| Formula | Symmetry | System | Functional | Result | measured |
|---|---|---|---|---|---|
| Cr3Li5O8 | F222, No. 22 | - | r²SCAN+U | magnetic moment 0.44 μB per atom | - |
| calcium fluoride | P63/mmc, No. 194 | - | HSE | magnetic moment 0.00 μB per atom | - |
| AgKSe | P4/nmm, No. 129 | - | GGA-PBE | volume 26.9 Å³ per atom | volume 25.84 Å³/atom (diffraction) |
| nickel thiophosphate | C2/m, No. 12 | - | PBEsol+DMFT at 600 K, paramagnetic | largest instantaneous local moment along one axis by DMFT 1.85 μB; paramagnet's largest lasting local moment along one axis by DMFT 1.8 μB; gap of the paramagnet by DMFT 2.4 eV | band gap 1.6 eV (monoclinic, approximate) |
| CaLiF3 | Cmcm, No. 63 | - | r²SCAN | density 3.18 g/cm³; energy above competing phases 69 meV/atom; cohesive energy 5.01 eV/atom | - |
| SnMn4V5 | P4/mmm, No. 123 | - | r²SCAN | largest atomic moment 2.95 μB; magnetisation 0.11 T; size of the spin polarisation at Fermi level 7 % | - |
| SnHgTl2Se4 | I-42m, No. 121 | - | an optimally tuned hybrid (PBE-based) | tuned share of exact exchange at short range 24.7 %; spread of the Wannier function that it's tuned on 3.12 Å² | - |
| AlH2AsO5 | Cc, No. 9 | - | r²SCAN+rVV10 | volume 9.5 Å³ per atom | - |
| barium borate | P21/c, No. 14 | - | r²SCAN | formation energy -2.90 eV per atom | - |
| AlZnLi3S4 | P21, No. 4 | - | r²SCANh | calculated band gap 4.87 eV | - |
| Cs2CuO3 | C2/c | - | r²SCAN+rVV10 | formation energy -0.91 eV per atom | - |
| Mg2Al | P-62m | - | r²SCAN | calculated band gap 0.00 eV | - |
| MoZnN2 | P-6m2, No. 187 | - | HSE | calculated band gap 0.00 eV | - |
| SnFeY2O7 | C2/m, No. 12 | - | r²SCAN+U | formation energy -2.75 eV per atom | - |
| IrRuNa2O6 | C2/m, No. 12 | - | r²SCAN+rVV10 | largest atomic moment 1.27 μB; magnetisation 0.00 T; size of the spin polarisation at Fermi level 0.0 %; lead of parallel spins over the best other order -11 meV per magnetic atom | - |
| Na3PO4 | I-42m | - | HSE | calculated least direct gap 5.82 eV; density 2.50 g/cm³; energy above competing phases 23 meV/atom | - |
| InLuN2 | R-3m, No. 166 | gap: HSE06, wavelength: 589, thickness: 500 | r²SCAN | calculated Kane energy of the transition across the least direct gap 3.95 eV | - |
| HfMoO7Te | P1, No. 1 | - | r²SCAN+D4 | calculated least direct gap 4.23 eV | - |
| SnCsIO6 | P312, No. 149 | - | r²SCAN | shear modulus 23 GPa; Young's modulus 60 GPa | - |
| Ga2PdGd6 | Immm, No. 71 | - | r²SCAN | magnetic moment 0.00 μB per atom | - |
| Zr2Al2O5S2 | I4/mmm, No. 139 | - | GGA-PBE | volume 13.2 Å³ per atom | - |
| ReTaB | Pmma, No. 51 | - | GGA-PBE | shear modulus 187 GPa; Young's modulus 467 GPa | - |
| PdBa2F6 | Cmce, No. 64 | - | r²SCAN | volume 18.2 Å³ per atom | volume 18.02 Å³/atom (diffraction) |
| Mn2NaKO4 | Pm, No. 6 | - | r²SCAN+U+rVV10 | density 4.05 g/cm³; energy above competing phases 40 meV/atom | - |